First-principles data

We ran HISS on In4Sn3Pb (C222, no. 21) and found that its mean atomic volume is 27.3 A^3/atom.
We ran r2SCAN+D4 on KIF6 (potassium hexafluoroiodate) (R-3, no. 148) and found that its lowest optical phonon frequency at Γ (imaginary shown as negative) is -98.97 cm⁻¹, its average ε_∞ is 2.419, its direction-averaged n(0) is 1.555 and its extraordinary minus ordinary refractive index is 0.033.
We ran SOGGA on CdV2O6 (Amm2) (on the lattice of ZnV2O6) and found that its calculated lowest direct bandgap is 1.571 eV.
We ran r²SCAN on K5AgO2Te (P4/mmm, no. 123) and found that its reciprocal of the direction-averaged inverse hole effective mass is 1.996 m0 and its highest phonon frequency at q = 0 for the cell used in the calculation is 531.7 cm⁻¹.
We ran HSE06 on TiNbMo6 (P4/mmm) and found that its D(E) averaged from about 0.2 eV below to about 0.2 eV above E_F is 0.486 states/eV per atom.
When GaGe2SbSe5 (P3m1, no. 156) is calculated with optB88-vdW, the calculated band-gap energy is 0.00 eV.
When ScGa2Al2N5 (R3m) is calculated with evGW0@PBEsol, the calculated band-gap energy is 3.86 eV.
We ran MACE-MPA-0 (machine-learned potential) on Ba2CuPtGe6 (Amm2) and found that its bulk modulus B_0 is 62 GPa.
When In2PbGeTe2 (Cm) (+3% biaxial strain in the (001) plane) is calculated with rVV10, the mean atomic volume is 37.7 A^3/atom.
We ran vdW-DF2 on KTlH2F4 (I422, no. 97) and found that its formation energy from the elements is -2.21 eV atom⁻¹.
When Mg2Sc6CO (Fm-3m, no. 225) is calculated with HSE06 (remark: without LO-TO splitting), the highest Γ-point phonon frequency is 496 cm⁻¹.
We ran r²SCAN on Y4Se3OF4 (I4mm, no. 107) and found that its formation energy from the elements is -3.32 eV atom⁻¹.
We ran revTPSS on RbCrS2 (R3m, no. 160) (-2% biaxial strain in the (10-10) plane) and found that its total magnetic moment per atom is 0.75 μB per atom.
In experiments on unstrained MgTe (F-43m), the band gap is 3.6 eV. When MgTe (magnesium telluride) (R3m, no. 160) (+1% biaxial strain in the (0001) plane, other dimensions held) is calculated with PBEsol, the calculated lowest direct bandgap is 2.247 eV.
We ran r²SCAN on CrS (P63/mmc) (remark: not the ground state; doubtful; without LO-TO splitting) and found that its highest Γ-point phonon frequency is 274 cm⁻¹.
We ran PBEsol on Ru3HgSiGe (I4/mmm, no. 139) and found that its formation energy from the elements is -0.21 eV atom⁻¹.
Experiment gives CoTiO3 (R-3) an ordered moment of 3.08 μB (for Co, at 1.5 K, by neutron diffraction, on a powder). When CoTiO3 (cobalt titanate) (R-3, no. 148) is calculated with PBEsol, the D(E) averaged from about 0.2 eV below to about 0.2 eV above E_F is 0.667 states/eV per atom, the DOS spin polarization near E_F is -100 % and the largest atomic spin magnetic moment is 2.489 Bohr magnetons.
We ran r²SCAN on BaMgPt2Al (I-4m2) and found that its length of lattice vector a is 4.317 Å, its c is 11.67 Å, its mass density is 8.838 g/cm^3 and its nearest-neighbor distance averaged over all atoms is 2.765 Å.
When hexagonal Sb2Te (+1.6% uniaxial strain along [1-100]) is calculated with LDA, the calculated band-gap energy is 0.00 eV.
When InAl3N4 (Pm, no. 6) is calculated with GLLB-SC, the CBM effective mass is 0.28 m0.
We ran r²SCAN on In2B2PSbAs2 (Pm) (remark: doubtful: the k-mesh, or the interpolation on it, may be too coarse; without LO-TO splitting) and found that its highest Γ-point phonon frequency is 603 cm⁻¹.
We ran DD-RSH-CAM on ScSbSe3 (P21/m, no. 11) (+2% uniaxial strain along [100]) and found that its calculated lowest direct bandgap is 1.554 eV.
We ran PBEsol on LaAgPb (P63mc) and found that its formation energy from the elements is -0.53 eV atom⁻¹.
When SrMg5As4 (P-3m1) is calculated with PBEsol, the Debye temperature (elastic) is 330.4 K.